## SrPbO3 in #148
HISS+SOC results
computed band gap: 3.70 eV
experiment: SrPbO3 (Pnma): band gap = 1.76 eV (optical)

## Y2FeZnC in #123
r²SCAN results
lattice constant a: 4.956 Å
lattice constant c: 3.635 Å
density: 5.784 g/cm³
mean distance to the nearest neighbour: 2.333 Å
shortest distance from Fe to its first shell of neighbours: 1.818 Å
longest distance from Fe to its first shell of neighbours: 1.818 Å

## Ag2CaSnS4 in I-42m
r²SCAN+D3(BJ) results
computed band gap: 1.42 eV

## Hf2TiTe6 in #148
optB88-vdW results
formation energy: -0.93 eV/atom

## Pb3Sn2HgTe6 in #12
GGA-PBEsol results
computed band gap: 0.00 eV

## ordered Zr0.5Ti0.5AuAl in #12
GGA-PBEsol results
volume: 16.9 Å³/atom

## Ru2CuAl3 in #65, at 5 gigapascals
PET-OMAD-S (machine-learned potential) results
volume: 12.6 Å³/atom

## SrZnO2 in #63
HSE results
volume: 13.9 Å³/atom
experiment: SrZnO2 (Pnma): volume = 13.90 Å³/atom (diffraction)